Computed values

Calculations on TiTa2W (Immm, #71) with EAM (force field) yield a mean atomic volume of 17.3 Å³ per atom.

With LDA, we obtain for SiGe (P-3m1, #164) a mean atomic volume of 20.9 Å³ per atom.

With PET-OMat-S (machine-learned potential), we obtain for YZr3Co6Al2 (R3m, #160) a K0 of 147 GPa.

With r2SCAN+D3(BJ), we obtain for YAgS2 (P-421m, #113) an electron band mass of 0.50 m_0.

Calculations on LaCoGa3 (I4mm, #107) with r2SCAN yield a DOS within ~0.2 eV of EF of 0.755 states/eV per atom, a directionally averaged bare plasma frequency of 4.126 eV, an intraband plasma energy for polarisation parallel to the basal plane of 4.427 eV, a c-axis Drude plasma frequency of 3.446 eV, a bulk resistivity × MFP, directional mean of 11.97 10⁻¹⁶ Ω m² and a bulk resistivity × MFP, basal plane of 10.16 10⁻¹⁶ Ω m².

With PBEsol, we obtain for Mg4Rh3Ir (R-3m, #166) a DOS within ~0.2 eV of EF of 0.774 states/eV per atom, a GH of 63.82 GPa, a Hill Young's modulus EH of 165.3 GPa, a C11 of 235.9 GPa, a C12 of 92.55 GPa and a C13 of 75.24 GPa.

With PBEsol, we obtain for Pd4AuCu (P4/mmm, #123) a calculated band-gap energy of 0.00 eV.

Calculations on MgMnPd4Au2N2 (I4/mmm, #139) with PBEsol (remark: not the ground state) yield a calculated band-gap energy of 0.00 eV.

Calculations on MgZrCd (P4/nmm, #129) with PET-OMat-S (machine-learned potential) yield a mean atomic volume of 22.0 Å³ per atom.

Calculations on WSSe (P-3m1, #164) (-1.6% biaxial strain in the (0001) plane) with LDA yield an E(ε) − E(0) of 8.596 meV per atom and an average in-plane stress (tensile positive) of -4.689 GPa.

Calculations on W3Mo3SnGe (R3) (on the lattice of Nb3Mo3SnGe) with HSE06 yield a DOS within ~0.2 eV of EF of 0.441 states/eV per atom.

Calculations on A15 Nb3Rh (-0.75% biaxial strain in the (001) plane) with r2SCAN yield a mean atomic volume of 16.9 Å³ per atom. When unstrained Nb3Rh (Pm-3n) is measured, the volume is 16.73 Å³/atom (diffraction).

Calculations on double perovskite Ba2ScSbO6 (+2.25% biaxial strain in the (001) plane) with r2SCAN (remark: without LO-TO splitting) yield a highest optical phonon frequency at Γ of 726 1/cm.

With PBEsol+SOC, we obtain for CrGeN2 (P63/mmc, #194) a DOS within ~0.2 eV of EF of 0.344 states/eV per atom.

With PBEsol, we obtain for Sr4PdPt3As4 (C2) a DOS within ~0.4 eV of EF of 0.412 states/eV per atom, a GH of 36.18 GPa, a Hill Young's modulus EH of 95.00 GPa, a maximum zone-centre vibrational frequency of the computational cell of 223.1 1/cm, an energy relative to the composition-weighted average of SrPtAs and SrPdAs in their I41md forms of -1.439 meV per atom and a VRH Poisson's ratio of 0.313.

With r2SCAN, we obtain for Mg2Zr2Li (I4/mmm, #139) a formation energy of 0.18 eV atom⁻¹.

Calculations on Y8Ru2CoNi (P422, #89) with LDA yield a formation energy of -0.24 eV atom⁻¹.

Calculations on Ti2Ir2RhPt3 (Fmmm, #69) with PBEsol yield a mean atomic volume of 14.3 Å³ per atom.

Calculations on Sb2S2Te (R-3m) (-0.75% biaxial strain in the (0001) plane) with PBEsol+D3 yield an E(ε) − E(0) of 0.838 meV per atom and an average in-plane stress (tensile positive) of -0.732 GPa.

With LDA, we obtain for Ge7Si3 (Imm2, #44) a calculated direct gap Eg,dir of 0.360 eV.

Calculations on SeIBr (P1, #1) with r2SCAN+D3(BJ) yield a maximum zone-centre vibrational frequency of the computational cell of 262.2 1/cm.

With HSE06, we obtain for Si3As4 (Fd-3m) (remark: doubtful: it includes the strain energy of another functional's geometry) a formation energy of 0.15 eV atom⁻¹.

With PBEsol, we obtain for CaMgO2 (Pmmn, #59) (+0.8% biaxial strain in the (001) plane) a static relative permittivity of 33.3.

With r2SCAN+rVV10, we obtain for Mg3Zr (Cmmm, #65) a DOS within ~0.2 eV of EF of 0.685 states/eV per atom and a ⟨vF⟩ of 4.486 10⁵ m/s.